Computed values

rhombohedral Mo4 Ta3 in R-3m, rhombohedral by DFT (r2SCAN) => mean atomic volume 16.5 Å³ per atom
trigonal Cd6 S2 Se3 Te1 in P31m, trigonal, neutral Cd monovacancy (V_Cd) (next to 2 S, 1 Se and 1 Te), simulation box of 36 atoms by DFT (r2SCAN) (remark: doubtful: the moment doesn't fit the electron count, so bands are partly filled on this k-mesh) => net μ_spin per cell 1.25 μ_B, largest local magnetic moment (spin contribution) 0.457 μ_B
CuP2 in P21/c, (001) surface, 10.3 Å film by PBEsol+D3(BJ) (remark: doubtful: it includes the strain energy of another functional's geometry) => surface energy per unit area 1.79 J/m^2
cubic Mg1 O2(110) slab in Pa-3, cubic, 6.8 Å slab by mBEEF => electron affinity 2.50 eV
tetragonal Al4 Co5 Ti1(101) slab in P4/mmm, tetragonal, 8.4 Å slab by DFT-PBEsol => net magnetization 0.16 μB per atom
monoclinic Mg1 N6 Ti5 in C2/m, monoclinic by SevenNet-0 (machine-learned potential) => compression modulus 256 GPa
orthorhombic Al1 Ga1 in Amm2, orthorhombic by OFR2 => electronic DOS in a window of about ±0.4 eV centered on the Fermi energy 0.368 states/eV per atom
orthorhombic Ba4 Ge1 Sn11 in Imm2, orthorhombic by DFT (r2SCAN) => mass per unit volume 6.420 g/cm3, mean nearest-neighbor separation 3.099 angstrom, a-axis lattice constant 8.562 angstrom, unit cell dimension b 13.50 angstrom, lattice constant c 8.630 angstrom, average bond length from Ge to its 5 closest atoms 3.007 angstrom
V2Ru3Zn in P4/mmm by DFT (r2SCAN) => electronic DOS in a window of about ±0.4 eV centered on the Fermi energy 0.621 states/eV per atom
hexagonal Be1 O1 in P63/m, hexagonal by DSH => calculated max. energy gap near E_F 10.57 eV, calculated HOMO-LUMO gap 10.57 eV [lab value: Be1 O1 (wurtzite, P63mc): band gap 10.6 eV]
monoclinic Ge2 Ti1 in P21/m, monoclinic by DFT-PBEsol => isotropic shear modulus μ (Hill approximation) 81.85 GPa, Young's modulus E in the Hill approximation 199.8 GPa, Hill-averaged Poisson ratio 0.220, polycrystalline longitudinal sound velocity 5.788 km/s, isotropic aggregate V_S 3.466 km/s, Debye temperature from elastic constants 456.1 K
tetragonal Hf3 Pd2 Ti1 in P4mm, tetragonal by SG4 (remark: doubtful: it includes the strain energy of another functional's geometry) => enthalpy of formation -0.49 eV/atom
tetragonal La2 Mo1 O5 in I4/m, tetragonal by DFT (r2SCAN) => largest local magnetic moment (spin contribution) 0.383 μ_B
hexagonal C2 Nb4 S1 Sn1(11-20) slab in P-6m2, hexagonal, 8.1 Å slab by r²SCAN+SOC => work function φ 3.91 eV
Hg2ZnSTe2 in Cm, Cl substituting for Te (site 2 of 4), 1 in 12 by DFT (r2SCAN) (remark: doubtful) => ΔE_sub -0.89 eV
SbVO4 in P21/c by SevenNet-0 (machine-learned potential) (remark: not the ground state) => frequency of the lowest Γ-point optical mode (negative values denote imaginary frequencies) 127.2 cm-1
tetragonal Ag1 Au1 Br4 Cl2 Cs2 in I4/mmm, tetragonal, Se replacing Cl (Se_Cl), site fraction 1/8 by AM05 => net μ_spin per cell 1 μ_B, largest local magnetic moment (spin contribution) 0.917 μ_B
tetragonal Ge1 Ir3(101) slab in I4/mcm, tetragonal, 6.6 Å slab by DFT-PBEsol => work function φ 5.03 eV
monoclinic Cd1 Cu2 Ge1 S3 Te1(010) slab in Cm, monoclinic, 7.9 Å slab by hybrid DFT (HSE06) => calculated minimum vertical band gap 2.418 eV
cubic Co1 Mn1 Si1 V1 in F-43m, cubic by PET-OMat-S (machine-learned potential) (remark: without LO-TO splitting) => top zone-centre optical mode 331 cm-1
monoclinic Be1 Cu3 Se2 Te2 in C2, monoclinic by vdW-DF-cx => electronic DOS in a window of about ±0.4 eV centered on the Fermi energy 0.589 states/eV per atom
tetragonal Ag2 Al1 In1 Pd2 Zr2 in P-4m2, tetragonal, neutral Al on the In site (Al_In), simulation box of 32 atoms by DFT (r2SCAN) => electronic DOS in a window of about ±0.4 eV centered on the Fermi energy 0.404 states/eV per atom
hexagonal C1 Cr1 Mo2 N2 in P-6m2, hexagonal by BLYP => electronic DOS in a window of about ±0.2 eV centered on the Fermi energy 0.586 states/eV per atom
orthorhombic Cd1 Hg2 Se2 Te1(100) slab in Cmc21, orthorhombic, 13.2 Å slab by r²SCAN+D3(BJ)-ATM (remark: doubtful: it includes the strain energy of another functional's geometry) => surface energy per unit area 0.24 J/m^2